ScIrSi (Pnma) by r²SCAN → net magnetic moment 0.00 μB per atom
CrO2H (Pa-3, #205) by r²SCAN+rVV10 → formation energy -1.89 eV per atom [experiment: Cr2O3(H2O) (phase not stated): formation enthalpy -360 kcal/mol (298 K)]
KLiCu2Te2 (P-3m1, #164) by HSE06 → calculated least direct gap 1.90 eV
Si2Te (Cmcm, #63) by rev-vdW-DF2 → volume 25.8 Å³ per atom
Cs2NiSe4 (C2/m) by DD-r²SCANH with spin-orbit coupling → excess of the least direct gap over the band gap by DD-r2SCANH 0.13 eV
Nb4C2Te3 (P-6m2, #187) by PBE → volume 19.9 Å³ per atom
HgHf(PO4)2 (C2/m, #12) by HSE06 → net magnetic moment 0.00 μB per atom
NaVO(AsO4) (P21/c, #14) by r²SCAN → formation energy -2.07 eV per atom
LuOF (P21/m, #11) by HSE06 → volume 13.5 Å³ per atom
Ra4CrSe5 (P4/nmm, #129) by r²SCAN+rVV10 (remark: the magnetic order is undecided) → net magnetic moment 0.40 μB per atom
LiCoO2 (P-1, #2) by r²SCAN (remark: the magnetic order is undecided) → net magnetic moment 0.25 μB per atom
δ-AlO(OH) (Pmn21, #31) by optB86b-vdW → volume 7.2 Å³ per atom [experiment: volume 7.05 Å³/atom (diffraction)]
half-Heusler LiMgSb by r²SCAN+rVV10 → volume 23.9 Å³ per atom
NiRhF6 (R-3, #148) by r²SCAN+U → calculated least direct gap 0.47 eV
BiBr (C2/m, #12) by PBE → volume 41.0 Å³ per atom
CaMn4Zn4Ge4 (Imm2, #44) by r²SCAN → formation energy -0.13 eV per atom
K2HfS3 (C2/c, #15) by G0W0 with the Bethe-Salpeter equation (from r²SCAN) → energy of the lowest direct exciton by G0W0 and the Bethe-Salpeter equation 3.67 eV, calculated binding energy of the exciton that the optical gap counts 0.53 eV
RbInH2 (Cmcm, #63) by r²SCAN → density 3.53 g/cm³, cohesive energy 2.19 eV/atom
ZnCoO2 (Pmc21, #26) by r²SCAN+U → density 5.45 g/cm³, energy above competing phases 4 meV/atom
irarsite (IrAsS) (P213, #198) by HSE06 → calculated least direct gap 2.89 eV
Sr2MnInO5 (Ima2, #46) by r²SCAN → density 5.70 g/cm³, energy above competing phases 38 meV/atom, cohesive energy 5.09 eV/atom
Li4TeO5 (P-1) by r²SCAN → net magnetic moment 0.00 μB per atom
NiSbO4 (P2/c, #13) by r²SCAN+U → density 6.54 g/cm³, energy above competing phases 118 meV/atom
ScNi (Pm-3m) by PBE → bulk modulus 109 GPa
ZrPtSn (P-62m) by r²SCAN → volume 19.9 Å³ per atom
HgMnS2 (R3m, #160) by r²SCAN → formation energy -0.64 eV per atom
Bi(HSeO3)(SeO3) (Cmc21) by r²SCAN+D4 → formation energy -0.99 eV per atom
CsInSn2Se6 (P1, #1) by r²SCAN → calculated band gap 1.75 eV [experiment: CsInSn2Se6 (trigonal): band gap 1.78 eV]
LiYTe2 (P3m1, #156) by r²SCAN → formation energy -1.52 eV per atom
LiTlO (R-3m, #166) by r²SCAN+rVV10 → volume 15.2 Å³ per atom
Sc2TiMnC4 (Immm, #71) by PBE → largest atomic moment 1.27 μB, magnetisation 0.17 T, size of the spin polarisation at Fermi level 7 %, lead of parallel spins over the best other order 12 meV per magnetic atom
LaCdAsO (P4/nmm) by PBE → net magnetic moment 0.00 μB per atom